| Crystal | Space group | Case | Functional | Remark | Theoretical Eg [eV] | observed |
|---|---|---|---|---|---|---|
| Ge₄Si | Imm2 | - | PBEsol | - | 0.34 | Ge0.8Si0.2 (diamond, random alloy, Fd-3m): band gap = 0.85 eV (300 K) |
| iron palladium | R3̄m | (112̄0)-oriented surface, 9.3 Å thick film | PBEsol | - | 0.00 | - |
| NbAsP | C2/m | (100)-oriented surface, 4.0 Å thick film | PBEsol | - | 0.00 | - |
| wurtzite aluminum nitride | - | (101̄0)-oriented surface, 8.1 Å thick film | PBE | - | 2.68 | bulk AlN (wurtzite, P63mc): band gap = 6.2 eV (298 K) |
| BiSb₃STe₅ | Cm | 2D sheet, layer number N = 1 | PBE+D3(BJ) | - | 0.52 | - |
| InGaAl2P4 | R3m | (11-20) surface, 5.9 Å film | HSE06+D3(BJ) | - | 1.18 | - |
| GaScY₂N₄ | R3m | (112̄0)-oriented surface, 6.6 Å thick film | PBEsol | - | 1.33 | - |
| 4H-germanium | P6₃/mmc | (0001)-oriented surface, d_slab = 6.7 Å, hydrogen termination | r2SCAN | - | 1.02 | - |
| PtSnS₄ | C2/m | - | HSE06 | - | 1.30 | - |
| SnGeTe₂ | Cm | (010)-oriented surface, 6.4 Å thick film | GLLB-SC | - | 0.56 | - |
| Fe₃Re | P6₃/mmc | (0001)-oriented surface, 4.0 Å thick film | PBEsol | - | 0.00 | - |
| Ba2AgSb | Fm-3m | (110) surface, 8.9 Å film | HSE06@PBE | doubtful: the step to a band edge, which was taken from another method's bands, may not hold here | 0.52 | - |